zinc-blende GaN (F-43m, no. 216) by PET-MAD-S 1.6 (machine-learned potential) -> vL (polycrystal) 7.418 km s⁻¹, speed of sound (shear waves, polycrystal) 4.246 km s⁻¹, Debye temperature derived from elastic moduli 624.6 K; vs experiment: GaN (P63mc): transverse speed of sound 4.444 km/s (single crystal, average of measured single-crystal elastic constants); GaN (wurtzite, P63mc): longitudinal speed of sound 8 km/s, Debye temperature 600 K
AlGa3As3Sb (Pmm2, no. 25) by PBEsol -> vL (polycrystal) 4.832 km s⁻¹, speed of sound (shear waves, polycrystal) 2.783 km s⁻¹, Debye temperature derived from elastic moduli 318.4 K
SnGe5N8 (Pm, no. 6) by PBEsol -> vL (polycrystal) 6.527 km s⁻¹, speed of sound (shear waves, polycrystal) 3.463 km s⁻¹, Debye temperature derived from elastic moduli 489.8 K
Ge3Sn2SiN8 (Pm, no. 6) by MACE-MPA-0 (machine-learned potential) -> vL (polycrystal) 6.735 km s⁻¹, speed of sound (shear waves, polycrystal) 3.266 km s⁻¹, Debye temperature derived from elastic moduli 456.5 K
antiperovskite Sr3PbO (Pm-3m) by WC (remark: doubtful) -> vL (polycrystal) 4.019 km s⁻¹, speed of sound (shear waves, polycrystal) 2.479 km s⁻¹, Debye temperature derived from elastic moduli 271.8 K
zinc-blende GaSb (F-43m) by PBE -> vL (polycrystal) 3.954 km s⁻¹, speed of sound (shear waves, polycrystal) 2.289 km s⁻¹, Debye temperature derived from elastic moduli 243.5 K; vs experiment: longitudinal speed of sound 4.26 km/s (298 K), transverse speed of sound 2.52 km/s, Debye temperature 265 K (bulk value)
rock-salt SnTe by PBE -> vL (polycrystal) 3.533 km s⁻¹, speed of sound (shear waves, polycrystal) 2.108 km s⁻¹, Debye temperature derived from elastic moduli 216.8 K; vs experiment: longitudinal speed of sound 3.23 km/s (298 K), transverse speed of sound 1750 m/s (ultrasonic pulse echo), Debye temperature 170.5 K (NaCl type, 4.5e+20 carriers per cm³, from elastic constants)
InAl4Sb5 (Imm2, no. 44) by PBE -> vL (polycrystal) 4.325 km s⁻¹, speed of sound (shear waves, polycrystal) 2.466 km s⁻¹, Debye temperature derived from elastic moduli 258.7 K
galena (PbS) by r2SCAN -> vL (polycrystal) 3.657 km s⁻¹, speed of sound (shear waves, polycrystal) 2.061 km s⁻¹, Debye temperature derived from elastic moduli 228.3 K; vs experiment: longitudinal speed of sound 3.77 km/s (galena), transverse speed of sound 2.049 km/s (295 K, Voigt-Reuss-Hill average of measured elastic constants), Debye temperature 225 K (cubic NaCl, calorimetric, three-dimensional Debye fit, 50 K to room temperature)
GeSnSi2O8 (Immm, no. 71) by PBE -> vL (polycrystal) 8.613 km s⁻¹, speed of sound (shear waves, polycrystal) 4.949 km s⁻¹, Debye temperature derived from elastic moduli 771.0 K
InGa5P3As3 (P31m, no. 157) by PET-OMat-S (machine-learned potential) -> vL (polycrystal) 4.923 km s⁻¹, speed of sound (shear waves, polycrystal) 2.853 km s⁻¹, Debye temperature derived from elastic moduli 330.6 K
cubic Ag2O by PBE (remark: doubtful) -> vL (polycrystal) 3.219 km s⁻¹, speed of sound (shear waves, polycrystal) 0.385 km s⁻¹, Debye temperature derived from elastic moduli 49.54 K; vs experiment: Debye temperature 90 K
In4SbP3 (P-43m) by PBE -> vL (polycrystal) 4.207 km s⁻¹, speed of sound (shear waves, polycrystal) 2.313 km s⁻¹, Debye temperature derived from elastic moduli 250.4 K
CdO (Fm-3m, no. 225) by PBE+D3(BJ) -> vL (polycrystal) 4.965 km s⁻¹, speed of sound (shear waves, polycrystal) 2.438 km s⁻¹, Debye temperature derived from elastic moduli 343.3 K; vs experiment: Debye temperature 255 K (NaCl type, 298 K, diffraction, X-ray Debye-Waller factors)
rock-salt HfN (Fm-3m, no. 225) by CHGNet 0.3.0 (machine-learned potential) -> vL (polycrystal) 4.738 km s⁻¹, speed of sound (shear waves, polycrystal) 1.810 km s⁻¹, Debye temperature derived from elastic moduli 269.8 K; vs experiment: Debye temperature 291 K (NaCl type, 298 K, diffraction, X-ray Debye-Waller factors)
β-Co by EAM (force field) -> vL (polycrystal) 5.977 km s⁻¹, speed of sound (shear waves, polycrystal) 3.116 km s⁻¹, Debye temperature derived from elastic moduli 462.3 K; vs experiment: Debye temperature 410 K (cubic); Co (P63/mmc): longitudinal speed of sound 5.88 km/s (293 K), transverse speed of sound 3.1 km/s (293 K)